Computed values

Formula & Space group & Case & Functional & Remark & Result & measured \\
\hline
HgZnSSe & P3m1 & +0.8% biaxial strain in the (0001) plane & DFT-PBEsol & - & volume 24.1 Å³ per atom & - \\
zinc-blende InP & F-43m & +2% uniaxial strain along [111] & WC & - & hole mass (harmonic mean over directions) 0.093 m_e & unstrained InP (sphalerite, F-43m): hole mass = 0.4 m_e \\
GaBP$_2$ & R3m & - & DFT-PBEsol & - & calculated band gap 0.39 eV & - \\
SnCSi$_6$ & R3m & - & PET-OMAD-S (machine-learned potential) & - & lowest optical phonon at the zone centre (negative if imaginary) 103.1 cm⁻¹ & - \\
PbSnSi$_{14}$ & P$\bar{4}$2m & - & hybrid DFT (HSE06) & - & calculated band gap 0.43 eV & - \\
AgCoMo$_3$Nb$_3$ & R3 & - & MACE-MPA-0 (machine-learned potential) & - & elastic constant C44 88.97 GPa; Poisson's ratio (Hill average) 0.343; longitudinal speed of sound in a polycrystal 5.368 km/s; transverse speed of sound in a polycrystal 2.623 km/s; elastic Debye temperature 347.1 K & - \\
PbCdMg$_2$ & F$\bar{4}$3m & - & DFT (r2SCAN) & - & density of states within about 0.2 eV of the Fermi level 0.367 states/eV per atom & - \\
lutetium niobate & P$\bar{4}$m2 & constrained to the ScNbO$_4$ lattice & revPBE & - & calculated smallest direct gap 1.987 eV & - \\
In3BSb2P2 & Cmm2 & at 3 GPa & DFT-PBEsol & - & volume 24.1 Å³ per atom & - \\
Al$_5$Rh$_2$Ru$_3$ & P4/mmm & +2% biaxial strain in (100), no Poisson relaxation & SevenNet-0 (machine-learned potential) & - & energy relative to the unstrained cell 13.09 meV/atom; mean in-plane stress, positive in tension 7.264 GPa & - \\
magnesium chromite & Cmc2$_1$ & [001] axis strained uniaxially by +0.5% & CHGNet 0.3.0 (machine-learned potential) & - & volume 9.9 Å³ per atom & unstrained MgCr2O4 (Fd-3m): volume = 10.33 Å³/atom (diffraction) \\
Sc$_2$YN$_3$ & P$\bar{3}$m1 & under biaxial strain of -0.8% in the (0001) plane & DFT-PBE & - & volume 12.4 Å³ per atom & - \\
Cl$_6$NaPb$_2$Rb & P4/mmm & at 6 GPa & BLYP & - & calculated smallest direct gap 1.890 eV & - \\
FeLiF$_3$ & Cmc2$_1$ & +2.4% biaxial strain in (001), no Poisson relaxation & DFT (LDA) & - & mean distance to the nearest neighbour 1.939 Å; shortest distance from F to its first shell of neighbours 1.881 Å; longest distance from F to its first shell of neighbours 2.124 Å & - \\
cadmium(II) sulfide & P6$_3$/mmc & [11$\bar{2}$0] axis strained uniaxially by +1% & DFT (LDA) & - & calculated band gap 0.47 eV & unstrained CdS (P63mc): band gap = 2.5 eV (298 K) \\
Si9Ge3N16 & P1 & -1% biaxial strain in the (100) plane & DFT (r2SCAN) & - & energy relative to the unstrained cell 3.241 meV/atom; mean in-plane stress, positive in tension -4.798 GPa & - \\
NiCdSeTe & Cm & - & DFT-PBE & doubtful: it includes the strain energy of another functional's geometry & energy of formation -0.24 eV per atom & - \\
YNaC$_2$O$_6$ & C2 & [100] axis strained uniaxially by -1.6% & DFT-PBE & - & longest distance from Na to its first shell of neighbours 2.595 Å; mean transverse strain 0.382 % & - \\
CoPtFe$_2$ & Pmmm & - & DFT-PBEsol & - & net moment 1.83 μB per atom & - \\
In$_2$BSb$_3$ & P$\bar{3}$m1 & - & DFT-PBEsol & - & energy of formation 0.34 eV per atom & - \\
Mo$_2$BiAuO$_6$ & Pmm2 & - & DFT-PBE & doubtful: it includes the strain energy of another functional's geometry & energy of formation -1.27 eV per atom & - \\
VGaS$_4$ & Cmmm & 12 GPa & DFT (r2SCAN) & - & density of states within about 0.2 eV of the Fermi level 0.313 states/eV per atom & - \\
SnGeO$_4$ & I$\bar{4}$m2 & - & DFT-PBE & - & energy of formation -1.52 eV per atom & - \\
Hf2Ti3N5 & R-3m & +2.4% uniaxial strain along [0001], other dimensions held & DFT-PBE & - & density of states within about 0.2 eV of the Fermi level 0.388 states/eV per atom & - \\